Calculated properties

[r2SCAN] YS2 (P21/c): shear modulus of elasticity = 47.6 GPa, Young's modulus of elasticity = 120 GPa
[a photovoltaic cell's simulation (drift-diffusion, with HSE06's gap and AMSET on r2SCAN's bands)] cubic BP: solar cell efficiency = 0 %
[PBEsol+DMFT at 600 K with a fixed double counting] L12 Ni3Ga, double counting: fixed, bands: pbesol, kelvin: 600: spectral weight on magnetic ions normalised to the total at the poorer edge of the DMFT energy gap, assigned 0 if there is no gap or a broad band sets it = 0.00 %
[r2SCAN+rVV10] Li3TeSe3Cl (#160): enthalpy of formation = -1.0 eV per atom
[r2SCAN+rVV10] Ni(NH3)2C2O4 (#12): D_calc = 2.22 g/cc, decomposition energy (negative if stable) = 30 meV/atom, cohesive energy (E_coh) = 4.52 eV per atom
[HSE06] Sr6BiAl(BO3)6 (#148): theoretical smallest direct band-gap energy E_g,dir = 5.59 eV
[r2SCAN] FeAlSi (I4mm): D_calc = 5.08 g/cc, decomposition energy (negative if stable) = 39 meV/atom, cohesive energy (E_coh) = 4.54 eV per atom, density of states at the Fermi level = 0.18 per eV per atom
[r2SCAN] Zr2Rh5Ga(112) surface (#123): surface energy γ = 2.1 J m⁻²
[r2SCAN] W5Mn4Ru (#123): shear modulus of elasticity = 59 GPa, Young's modulus of elasticity = 161 GPa
[r2SCAN] NiAs-type CrSe (P63/mmc): magnetic moment per atom = 2.0 μB per atom
[r2SCAN+U] ZrV2O7 (#205): magnetic moment per atom = 0.0 μB per atom
[r2SCAN] Fe2Pt(118) surface (#141): vacuum work function = 4.8 eV
[r2SCAN+rVV10] BaIBr (#62): magnetic moment per atom = 0.0 μB per atom
[r2SCAN+DMFT at 600 K with a fixed double counting, paramagnetic] ThCr2Si2-type KNi2Se2, double counting: fixed, kelvin: 600: band gap of the paramagnetic state from DMFT = 0.0 eV; vs measured: KNi2Se2 (I4/mmm): band gap 0 eV (metallic, no gap)
[DD-r2SCANH with spin-orbit coupling] double perovskite Ba2InNbO6: DD-r2SCANH minimum direct gap minus fundamental gap = 0.06 eV
[HSE06] wurtzite-derived ZnSiN2: theoretical smallest direct band-gap energy E_g,dir = 5.17 eV
[r2SCAN+rVV10] ScI2Cl (C2/m): D_calc = 3.91 g/cc, decomposition energy (negative if stable) = 21 meV/atom, cohesive energy (E_coh) = 3.88 eV per atom
[r2SCAN] Na2O (Fm-3m): enthalpy of formation = -1.4 eV per atom; vs measured: formation enthalpy -414.22 kJ/mol, or -1.431 eV/atom (298.15 K)
[PBEsol+DMFT at 600 K with a fixed double counting] TiMn (#221): spectral weight on magnetic ions normalised to the total at the poorer edge of the DMFT energy gap, assigned 0 if there is no gap or a broad band sets it = 0.00 %, DMFT lasting moment m averaged over the Mn sites = 0.64 Bohr magnetons
[r2SCAN] HfBe5 (P6/mmm): enthalpy of formation = -0.3 eV per atom
[r2SCAN+DMFT at 600 K with a fixed double counting, paramagnetic] ScNbSi (#62), double counting: fixed, bands: r2scan, kelvin: 600: band gap of the paramagnetic state from DMFT = 0.0 eV, mass renormalisation factor within DMFT = 1.05, Sommerfeld constant per formula unit calculated within DMFT = 9.0 mJ/(mol K²), maximum persistent local magnetic moment along one axis in the paramagnetic state (DMFT) = 0.13 Bohr magnetons, maximum DMFT instantaneous local moment √⟨m_z²⟩ = 1.73 Bohr magnetons
[derived from DFT (r2SCAN)] Ba4Bi2O9 (#2): E_g (r2SCAN starting point of G0W0) = 1.36 eV
[r2SCAN] Mn5As4 (#36): shear modulus of elasticity = 36 GPa, Young's modulus of elasticity = 92 GPa
[r2SCAN] KAu4Sn6 (#70): enthalpy of formation = -0.2 eV per atom